Calculated properties

Compound; Symmetry; System; Theory; Room-temperature resistivity [μΩ cm]; experiment
Ti2NbCN2; No. 156; -; DFT (PBEsol); 24; -
hcp Lu; -; uniaxial [0001] strain of -1%; r2SCAN meta-GGA; 48; unstrained Lu (P63/mmc): resistivity = 58.2 μΩ cm (polycrystal, 295 K, handbook value)
AgAl3; No. 65; -; DFT (PBEsol); 6; -
211 MAX phase Nb2AlC; -; -; r2SCAN meta-GGA; 16; resistivity = 29 μΩ cm (300 K)
Ti2CS; No. 194; under biaxial strain of +1% in the (0001) plane; DFT (PBEsol); 16; unstrained Ti2CS (211 MAX phase, P63/mmc): resistivity = 52 μΩ cm (300 K)
NaCl-type LaTe; -; -; DFT (PBEsol); 24; resistivity = 50 μΩ cm (NaCl type)
NbMoCN; P3m1; -; DFT (PBEsol); 30; -
HfNbB2; No. 166; lattice parameters set to HfNbC2 values; DFT (PBEsol); 6; -
fluorite-type LuH2; -; under biaxial strain of +1.5% in the (001) plane; DFT (PBEsol); 12; unstrained LuH2 (cubic fluorite, Fm-3m): resistivity = 9.3 μΩ cm (295 K, four-probe resistivity)
Ti2Mo; P-3m1; -; DFT (PBEsol); 40; -
LuLi; Pm-3m; -; DFT (PBEsol); 29; -
TaTiC2; No. 115; -; r2SCAN meta-GGA; 15; -